First-principles data

We ran PBEsol on Ag4TiTe2S2 (No. 5) and found that its harmonic mean of the directional hole effective masses is 0.933 mₑ, its GH is 16.63 GPa, its Young's modulus E in the Hill approximation is 45.15 GPa, its highest Γ-point phonon frequency of the simulation cell is 383.7 cm⁻¹, its alloy formation enthalpy from the I-42m parent compounds Ag4TiTe4 and Ag4TiS4 is 1.395 meV atom⁻¹ and its ν (Hill average) is 0.358.
When Nb2CSi (No. 44) is calculated with PET-MAD-S 1.6 (machine-learned potential) (remark: without LO-TO splitting), the highest phonon wavenumber at q = 0 (without LO–TO splitting) is 558 cm⁻¹.
When LaRu2B2 (No. 70) is calculated with PBEsol, the resistivity ρ at 300 K is 64.8 uOhm cm.
When GaAl5P5As (No. 8) (under 1 GPa) is calculated with GFN1-xTB (tight binding), the atomic volume is 21.3 Å3/atom.
We ran PBEsol on B1 MgSe (uniaxially strained by -1.5% along [111]) and found that its theoretical Eg^dir is 2.441 eV. In the lab, unstrained MgSe (zinc blende, F-43m) shows a band gap of 4.05 eV (300 K).
When Ti2WRh (No. 123) is calculated with HSE06, the lowest optical phonon frequency at Γ (imaginary shown as negative) is 134.3 cm⁻¹.
We ran MACE-MPA-0 (machine-learned potential) on LaGa2Ge2 (P-3m1) (remark: without LO-TO splitting) and found that its highest phonon wavenumber at q = 0 (without LO–TO splitting) is 172 cm⁻¹.
When LaMnFeGe2 (No. 119) is calculated with r2SCAN, the density of states within about 0.2 eV of the Fermi energy is 0.573 states/eV per atom, the spin polarization near EF is -44.15 % and the highest spin moment of any atom is 3.775 Bohr magnetons.
We ran PET-OMAD-S (machine-learned potential) on In3GaN2SbP (No. 8) and found that its lowest optical phonon frequency at Γ (imaginary shown as negative) is 45.01 cm⁻¹.
When LiBiS2 (No. 166) is calculated with evGW@r²SCAN, the theoretical Eg^dir is 2.235 eV.
When KLi2F3 (Immm) is calculated with HSE06, the theoretical Eg^dir is 9.371 eV.
When K3ClBr2 (P-3m1) (at 1.5 GPa) is calculated with PBEsol, the theoretical Eg^dir is 4.647 eV.
We ran PBEsol on Na2CaMgAs2 (P-4m2) (remark: doubtful) and found that its average ε∞ is 7.730 and its directionally averaged long-wavelength refractive index is 2.780.
We ran PET-OMat-S (machine-learned potential) on CoPt3 (R-3m) and found that its atomic volume is 14.6 Å3/atom. Experiment gives CoPt3 (Pm-3m) a volume of 14.06 Å³/atom (diffraction).
We ran HSE06 on LaAuOSe (No. 129) (remark: doubtful: it includes the strain energy of another functional's geometry) and found that its heat of formation is -1.99 eV atom⁻¹.
When Ga2Al4N5P (No. 156) ((11-20)-plane biaxial strain: +2.25%, cell clamped out of plane) is calculated with optB88-vdW, the density of states within about 0.4 eV of the Fermi energy is 0.056 states/eV per atom.
When ScPt2Ga (No. 123) is calculated with r2SCAN, the atomic volume is 16.3 Å3/atom.
When Hf2AuCu (No. 123) is calculated with PET-OMAD-S (machine-learned potential), the lowest optical phonon frequency at Γ (imaginary shown as negative) is 82.21 cm⁻¹.
We ran PBEsol on GaAl3SbAs3 (No. 160) (uniaxially strained by -2.4% along [1-100]) and found that its atomic volume is 23.9 Å3/atom.
We ran HSE06 on BeAg2I3Br (No. 8) (remark: doubtful: it includes the strain energy of another functional's geometry) and found that its alloy formation enthalpy from the I-42m parent compounds BeAg2I4 and BeAg2Br4 is 0.398 meV atom⁻¹.
We ran PBEsol on Zr3NbPd4Ga4 (No. 8) and found that its density of states within about 0.4 eV of the Fermi energy is 0.681 states/eV per atom, its GH is 44.22 GPa, its Young's modulus E in the Hill approximation is 121.0 GPa, its highest Γ-point phonon frequency of the simulation cell is 237.8 cm⁻¹, its alloy formation enthalpy from the I4mm parent compounds NbPdGa and ZrPdGa is 10.29 meV atom⁻¹ and its ν (Hill average) is 0.368.
When BaCaPdO4 (No. 10) is calculated with MACE-MPA-0 (machine-learned potential), the aggregate shear-wave velocity VS is 2.836 km/s and the Debye temperature from elastic constants is 365.9 K.
We ran SevenNet-l3i5+D3(BJ) (machine-learned potential) on SrCaSF2 (No. 123) (superlattice, 2/2 stacking) and found that its heat of formation is -3.26 eV atom⁻¹.
We ran r2SCAN on Ti2InO (No. 194) and found that its density of states within about 0.2 eV of the Fermi energy is 0.694 states/eV per atom.